1. hexagonal Zr6GaSi in P-6m2: PET-OMAD-S (machine-learned potential) volume per atom 19.6 Å3/atom
2. hcp Co, [1-100] axis strained uniaxially by -1.6%: DFT (PBEsol) magnetic moment per atom 1.55 Bohr magnetons per atom [expt.: unstrained Co (P63/mmc): saturation moment per atom 1.71 μB]
3. tetragonal Ba2FeNbO6 in P4/mmm, 33% unlike-species pairs, P4/mmm ordering: DFT (PBEsol) volume per atom 13.0 Å3/atom
4. hexagonal Zr3Co2Ga3 in P-62m, shear strain of +6.75% between the [1-100] and [0001] directions: r2SCAN meta-GGA density of electronic states g(E) within roughly 0.2 eV on either side of the Fermi level 0.529 states/eV per atom, strain energy 21.71 meV/atom, shear stress τ 6.086 GPa
5. monoclinic Sr6LiMgIn4 in C2/m, [100] axis strained uniaxially by -0.5%: HSE06 hybrid DFT density of electronic states g(E) within roughly 0.4 eV on either side of the Fermi level 0.606 states/eV per atom
6. monoclinic Mn2GeCl6 in C2/m: r2SCAN+rVV10 reciprocal of the direction-averaged inverse hole effective mass 1.715 m0, maximum atom-resolved spin moment 4.566 μB
7. tetragonal La2RhIn4Si2 in I4/mmm: MACE-MPA-0 (machine-learned potential) (remark: without LO-TO splitting) highest phonon wavenumber at q = 0 (without LO–TO splitting) 229 cm⁻¹
8. tetragonal HfGeN2O in I4mm: HSE06 hybrid DFT B_0 163 GPa